crystal & symmetry & measured & theory & volume per atom [Å³/atom] \\
\hline
β-manganese dioxide & P42/mnm & volume 9.24 Å³/atom (diffraction) & r2SCAN+U & 9.2 \\
Ga4O5 & R-3m & - & DFT-r2SCAN & 11.7 \\
Rh2Sb & Fm-3m & Rh2Sb (Pnma): volume 15.89 Å³/atom (diffraction) & DFT-r2SCAN & 18.0 \\
Sn3Se5 & Pnma & - & r2SCAN+rVV10 & 27.8 \\
CaGe2As2 & P-1 & - & DFT-r2SCAN & 24.6 \\
Co8Mn4Si3B & Pm-3m & - & DFT-r2SCAN & 10.5 \\
In2NbO3 & P2 & - & DFT-r2SCAN & 16.4 \\
SnInSiSb & Pm & - & r2SCAN+rVV10 & 30.8 \\
AlFe3Ti2 & P63/mmc & - & DFT-r2SCAN & 13.5 \\
Y3N & I4/mmm & - & DFT-r2SCAN & 23.6 \\
GaNi3Mn2 & P63/mmc & - & DFT-r2SCAN & 12.5 \\
Mg3Cu2O5 & C2/m & - & r2SCAN+U & 9.6 \\
OsTaSi & Pnma & - & DFT-r2SCAN & 14.8 \\
Ni6Co2LaCaB2 & Cmmm & - & DFT-r2SCAN & 12.8 \\
Pb2Os5Na3 & P-3m1 & - & DFT-r2SCAN & 22.1 \\
Cr3Nb3C & Fd-3m & - & DFT-r2SCAN & 13.6 \\
SnCrF7 & C2221 & - & r2SCAN+U+rVV10 & 12.0 \\
Bi3InZn3 & P-62m & - & r2SCAN+rVV10 & 23.8 \\
In2Si & P-3 & - & DFT-r2SCAN & 24.2 \\
Ru2Ti3O10 & P42/mnm & - & r2SCAN+U & 10.5 \\
P4O6 & I-4 & P4O6 (P21/m): volume 16.60 Å³/atom (diffraction) & r2SCAN+rVV10 & 16.5 \\
Ag3F8 & P21/c & volume 13.71 Å³/atom (diffraction) & r2SCAN+rVV10 & 13.0 \\
Ta5PtC4 & P63/mmc & - & DFT-PBEsol & 12.2 \\
CuV & Cmmm & - & DFT-r2SCAN & 12.3 \\
Cu2RuCa3 & Cmcm & - & DFT-r2SCAN & 23.3 \\
Sc2SbTe3 & P4mm & - & r2SCAN+rVV10 & 27.6 \\
Fe4F13 & R3 & - & r2SCAN+U & 13.3 \\
Hf2P & P-62m & - & r2SCAN+rVV10 & 17.6 \\
V2SiO6 & C2/c & - & r2SCAN+U & 15.0 \\
WTiInN2 & P3m1 & - & DFT-r2SCAN & 12.7 \\
Al2Ta2Hf3Si & Cmcm & - & DFT-r2SCAN & 18.3 \\
Ni6Y3N & Pm & - & DFT-r2SCAN & 14.7 \\